Computed values

Q: What does PBE+rVV10L give for a sheet of ZrSe2 (on the lattice of VSe2)?
A: The WF is 5.07 eV.

Task: estimate the DFT (LDA) result for MgZnSi2N4 in Pc (at p = 5 GPa).
Answer: harmonic average of the effective mass of holes over crystal directions 1.116 m0

Task: estimate the PET-MAD-S 1.6 (machine-learned potential) result for Zr3WMo2N6 (zirconium tungsten molybdenum nitride) in P3m1.
Answer: formation energy -0.93 eV per atom

Q: What does DFT (r2SCAN) give for 27R-SiC in R3m (+4.5% uniaxial strain along [0001])?
A: The calculated Eg^dir is 3.508 eV.
Experimentally, unstrained SiC (3C, F-43m) has a smallest direct gap of 6.0 eV (298 K).

Q: What does PET-OMat-S (machine-learned potential) give for Zr3W2Si3 (zirconium tungsten silicide) in P63/mcm (shear strain of +1.8% between the [11-20] and [1-100] directions)?
A: The strain energy Es is 1.497 meV/atom and the shear component of the stress tensor is 1.558 GPa.

Q: What does MACE-MPA-0 (machine-learned potential) give for NbOsO4 (niobium osmium oxide) in Cmmm?
A: The frequency of the lowest Γ-point optical mode (negative values denote imaginary frequencies) is 63.42 cm^-1.

Task: estimate the MACE-MPA-0 (machine-learned potential) result for the Ir-Cu-Al compound Ir2Cu3Al3 in P-6m2 (at p = 8 GPa).
Answer: average volume per atom 14.1 Å³/atom

Q: What does HSEsol give for Cu2CdSnO4 (copper cadmium tin oxide) in P-3m1?
A: The maximum atom-resolved spin moment is 0.204 μ_B.

Task: estimate the WC result for the Fe-Co-Ag-Pb compound FeCoAgPb in F-43m (constrained to the FeCoCuPb lattice) (remark: doubtful).
Answer: density of states within about 0.2 eV of the Fermi energy 0.414 states/eV per atom and spin polarisation in the vicinity of the Fermi level -8.80 %

Task: estimate the PET-OMat-S (machine-learned potential) result for Zn3P2O8 in C2/c (+1.6% [010] uniaxial strain).
Answer: average volume per atom 13.8 Å³/atom
Experiment gives unstrained Zn3P2O8 (C2/c) a volume of 12.80 Å³/atom (diffraction).

Task: estimate the RPBE result for a two-dimensional structure of MnBiGaTe4 (manganese bismuth gallium telluride) (constrained to the MnBiInTe4 lattice).
Answer: density of states within about 0.2 eV of the Fermi energy 0.396 states/eV per atom, spin polarisation in the vicinity of the Fermi level 23.45 % and maximum atom-resolved spin moment 3.994 μ_B

Task: estimate the rev-vdW-DF2 result for ScInH2F2 in R3m.
Answer: average volume per atom 15.7 Å³/atom

Q: What does SevenNet-0 (machine-learned potential) give for TlBiS2 (thallium bismuth sulfide) in P63/mmc?
A: The GH is 13.59 GPa, the E_VRH is 36.18 GPa, the second-order elastic constant C11 is 57.47 GPa, the second-order elastic constant C12 is 27.93 GPa, the second-order elastic constant C13 is 25.68 GPa and the second-order elastic constant C33 is 48.73 GPa.

Q: What does GFN1-xTB (tight binding) give for CoNiSi4 (cobalt nickel silicide) in P4/mmm?
A: The average volume per atom is 14.2 Å³/atom.

Task: estimate the rSCAN result for VS (vanadium sulfide) in Cmcm.
Answer: density of states within about 0.4 eV of the Fermi energy 0.701 states/eV per atom

Q: What does optB86b-vdW give for Ge5S3Se7 in Cm (remark: doubtful: it includes the strain energy of another functional's geometry)?
A: The formation energy is -0.20 eV per atom.

Q: What does DFT-PBEsol give for GaN (gallium nitride) ((0001) in-plane biaxial strain of +2%)?
A: The electron effective mass m* is 0.16 m0.
In experiments on unstrained GaN (wurtzite, P63mc), the electron mass is 0.2 m_e (at band edge).

Q: What does HSE06@PBE give for a two-dimensional structure of Sn2GeZnO4?
A: The calculated Eg^dir is 3.377 eV.

Q: What does MACE-MPA-0+D3(BJ) (machine-learned potential) give for InGaO3 in Cm (remark: without LO-TO splitting)?
A: The highest Γ-point phonon frequency is 714 cm^-1.

Q: What does DFT (r2SCAN) give for L12 AuCu3 in Pm-3m (at 4 GPa)?
A: The average volume per atom is 12.8 Å³/atom.
Experimentally, AuCu3 (Pm-3m) at ambient pressure has a volume of 13.08 Å³/atom (diffraction).

Task: estimate the PET-OMat-S (machine-learned potential) result for the Co-Cu-Al compound CoCu2Al2 in R3m ((0001) in-plane biaxial strain of +2%).
Answer: strain energy Es 6.833 meV/atom and mean in-plane stress σ∥ (positive = tensile) 3.992 GPa

Q: What does DFT (r2SCAN) give for MgZn2Se3 (magnesium zinc selenide) in P3m1?
A: The bulk modulus B is 59 GPa.

Task: estimate the DFT-PBE result for AgCuS (silver copper sulfide) in P4/nmm (at p = 4 GPa) (remark: doubtful).
Answer: density of states within about 0.2 eV of the Fermi energy 0.075 states/eV per atom

Task: estimate the PBE+U result for Sr2MnGa3O8 (strontium manganese gallium oxide) in P21.
Answer: average volume per atom 15.0 Å³/atom